Computed values

We ran r²SCAN+D3(BJ) on the (111) surface of vacancy-ordered double perovskite Cs2SnBr6 (Fm-3m) (12.5 Å film) and found that its calculated band gap is 2.05 eV. We ran HSE06 on a cubic Rb3CoH6(110) slab (Fm-3m) (6.0 Å film) and found that its calculated band gap is 2.67 eV. When monoclinic Pb4SnS5 (C2/m) is calculated with HSE06, the calculated band gap is 0.58 eV. In experiments on Pb0.8Sn0.2S (alloy, Pnma), the band gap is 1.22 eV (295 K, diffuse reflectance). We ran HSE12s on a sheet of InSiS3 (P-31m) (1 layer) and found that its calculated band gap is 2.98 eV. We ran r²SCAN+D3(BJ)-ATM on an orthorhombic Ba6PdAg5(100) slab (Cmmm) (8.4 Å film) and found that its calculated band gap is 0.00 eV. When a rhombohedral NbAu4(10-11) slab (R-3m) (10.0 Å film) is calculated with PBEsol+DMFT, the calculated band gap is 0.00 eV. We ran HISS on orthorhombic Hf3MnN (Cmcm) and found that its calculated band gap is 0.00 eV. When tetragonal ordered Nb2Co2GaSb0.5As0.5 (I-4) is calculated with HSE06, the calculated band gap is 1.16 eV. When monoclinic Ca2ScSbO6 (P21/c) is calculated with HSE06, the calculated band gap is 5.85 eV. When tetragonal NiBi4 (P4/nbm) is calculated with PBEsol, the calculated band gap is 0.00 eV. We ran HISS on the (10-10) surface of Ta2Co3Si (P63/mmc) (4.2 Å film) and found that its calculated band gap is 0.00 eV. We ran r²SCAN+rVV10 on a trigonal Ni2AuCuSn4(10-10) slab (P-3m1) (10.5 Å film) and found that its calculated band gap is 0.00 eV. When an orthorhombic Pt4Pd3(010) slab (Immm) (7.8 Å film) is calculated with HISS, the calculated band gap is 0.00 eV. We ran PBEsol on a tetragonal MnCo8(001) slab (I4/mmm) (6.9 Å film) and found that its calculated band gap is 0.00 eV. We ran r²SCAN+SOC on the (110) surface of YScRhPt (P4mm) (4.7 Å film) and found that its calculated band gap is 0.00 eV. When a tetragonal WV2O6(001) slab (P42/mnm) (8.6 Å film) is calculated with HSE06 (remark: doubtful), the calculated band gap is 1.51 eV. When the (001) surface of Fe (Fm-3m) (10.2 Å film) is calculated with vdW-DF-C09, the calculated band gap is 0.00 eV. In the lab, bulk Fe (Im-3m) shows a band gap of 0 eV (a metal, no gap). When orthorhombic ordered SrSe0.75Te0.25 (Pmmm) is calculated with PBEsol, the calculated band gap is 1.77 eV. When the (110) surface of FePt2Au (P4/mmm) (3.9 Å film) is calculated with r2SCAN, the calculated band gap is 0.00 eV. When the (110) surface of Co2ZnSi (P4/mmm) (7.6 Å film) is calculated with PBEsol, the calculated band gap is 0.00 eV. When monoclinic ordered FePd2Se1.5S0.5 (Cm) is calculated with HSE12s, the calculated band gap is 0.00 eV. We ran optB88-vdW on the (100) surface of BaPdGe3 (I4mm) (4.5 Å film) and found that its calculated band gap is 0.00 eV. When monoclinic aluminium antimonide (AlSb) (Cm) is calculated with WC, the calculated band gap is 0.00 eV. Experimentally, AlSb (phase not stated) has a band gap of 1.6 eV (indirect, conduction minimum near X). We ran LDA on a sheet of ZrSSe (Pmn21) (2 layers) and found that its calculated band gap is 0.61 eV. When bulk ZrSSe (alloy, P-3m1) is measured, the band gap is 1.32 eV (optical absorption).